Simulation summary

1. monoclinic SnSi3Ge6 (Cm, No. 8), at 2 GPa: GLLB-SC calculated E_g^dir 0.851 eV
2. tetragonal Sr2SeTe (P4/nmm, No. 129): r²SCAN (remark: without LO-TO splitting) highest-frequency Γ mode without LO–TO splitting 209 1/cm
3. trigonal CsSrBiBr6 (P312, No. 149), +1.6% equibiaxial strain in (11-20), other strain components zero: GGA-PBEsol (remark: without LO-TO splitting) highest-frequency Γ mode without LO–TO splitting 157 1/cm
4. rutile GeO2, +1% isotropic strain within the (110) plane: PBE0 calculated energy gap 4.14 eV; vs experiment: unstrained GeO2 (rutile, P42/mnm): band gap = 4.68 eV (10 K, optical absorption)
5. tetragonal Lu3GaAlN5 (I4mm, No. 107): GGA-PBEsol lowest optical phonon frequency at Γ (imaginary shown as negative) -211.2 1/cm
6. tetragonal MgAg2GeSe4 (I-4, No. 82), uniaxial strain ∥ [100]: +0.8%: DFT-LDA volume per atom 24.7 Å3/atom
7. monoclinic Cd2HgZnTe4 (Pm, No. 6): DFT-LDA modulus of rigidity (Hill average) 16.99 GPa, Young's modulus E in the Hill approximation 45.53 GPa, maximum phonon frequency at Γ (simulation cell) 173.1 1/cm, energy relative to the composition-weighted average of Cd3ZnTe4 and Hg3ZnTe4 in their Amm2 forms 0.682 meV per atom, Poisson's ratio ν_H in the Hill approximation 0.340, longitudinal wave velocity of the polycrystalline aggregate 3.285 km/s
8. monoclinic Nb5Hf (C2/m, No. 12), uniaxial strain ∥ [100]: -1.5%: HSE calculated energy gap 0.00 eV
9. tetragonal Pt3Zn (I4/mmm, No. 139): DFT-LDA volume per atom 14.3 Å3/atom; vs experiment: Pt3Zn (Pm-3m): volume = 14.75 Å³/atom (diffraction)
10. tetragonal SrGa2Bi (P4/mmm, No. 123), with the lattice vectors of SrSn2Bi: vdW-DF3-opt1 mean density of states in a window of roughly ±0.2 eV centred on E_F 0.428 states/eV per atom
11. tetragonal AlVGe (P4/nmm, No. 129): SevenNet-l3i5 (machine-learned potential) enthalpy of formation -0.35 eV per atom
12. trigonal Lu5YO9 (P3m1, No. 156): PET-OMAD-S+D3(BJ) (machine-learned potential) (remark: doubtful: it relaxed to a cell whose proportions differ from the given one's by over 8%) modulus of rigidity (Hill average) 121.9 GPa, Young's modulus E in the Hill approximation 291.9 GPa, C11 434.9 GPa, C12 111.9 GPa, C13 84.55 GPa, C33 170.4 GPa
13. IrGe (Pnma): GGA-PBEsol (remark: without LO-TO splitting) highest-frequency Γ mode without LO–TO splitting 261 1/cm
14. Heusler FeCo2Ga: DFT-LDA magnetization M 1.20 Bohr magnetons per atom; vs experiment: saturation moment per atom = 1.3 μB (low temperature compared to Tc, SQUID magnetometry)
15. triclinic KScIn2I5Cl (P1, No. 1): GGA-PBEsol (remark: without LO-TO splitting) highest-frequency Γ mode without LO–TO splitting 277 1/cm
16. tetragonal K2NaAsBr2Cl4 (I4/mmm, No. 139): PET-MAD-S 1.6 (machine-learned potential) (remark: without LO-TO splitting) highest-frequency Γ mode without LO–TO splitting 281 1/cm
17. HgGeF6 (R-3): PET-MAD-S 1.6 (machine-learned potential) compression modulus 28 GPa
18. Ba3In4O9 (R-3), on the lattice of Ba3Sc4O9: HSE calculated E_g^dir 3.503 eV
19. tetragonal Ga4P3Sb (I-42m, No. 121): HSE volume per atom 22.3 Å3/atom
20. Y2ZrP3 (I4/mmm), +1% biaxial strain in the (001) plane: rev-vdW-DF2 volume per atom 21.2 Å3/atom
21. KLiAgVTe4 (I-4): HSE electron effective mass 0.49 m_0
22. Al7N2P4As (R3m), on the lattice of Ga7N2P4As: PET-OMat-S (machine-learned potential) lowest optical phonon frequency at Γ (imaginary shown as negative) 50.13 1/cm
23. BaCa3S4 (P4/mmm), at 2 GPa: r²SCAN calculated energy gap 2.44 eV
24. tetragonal SrAg2Au2 (I4/mmm, No. 139): WC volume per atom 22.2 Å3/atom
25. tetragonal MgY2Sc (P4/mmm, No. 123): r²SCAN ρλ perpendicular to the c-axis 13.55 10⁻¹⁶ Ω m², ρλ along the c-axis 22.59 10⁻¹⁶ Ω m²
26. trigonal Cd5HgS5Se (P3m1, No. 156): evGW0@r²SCAN calculated energy gap 1.05 eV
27. Ni2CuAl3 (Cmmm), at 20 GPa: DFT-LDA calculated energy gap 0.00 eV
28. V4InSnC2 (P-6m2): HSE mean density of states in a window of roughly ±0.2 eV centred on E_F 0.486 states/eV per atom
29. trigonal Zn2Cd4SeTe5 (P3m1, No. 156), +1.5% isotropic strain within the (0001) plane: GGA-PBEsol (remark: without LO-TO splitting) highest-frequency Γ mode without LO–TO splitting 213 1/cm
30. monoclinic BiAsSe (C2/m, No. 12), at 1.5 GPa: DFT-LDA calculated energy gap 0.00 eV
31. hexagonal Na3Sr3AsSb2 (P-62m, No. 189): rVV10 C13 17.70 GPa, C33 66.54 GPa, C44 25.36 GPa, Poisson's ratio ν_H in the Hill approximation 0.207, longitudinal wave velocity of the polycrystalline aggregate 3.989 km/s, v_t (polycrystal) 2.424 km/s
32. TiTa2CN2 (P3m1): PET-OMat-S (machine-learned potential) (remark: without LO-TO splitting) highest-frequency Γ mode without LO–TO splitting 632 1/cm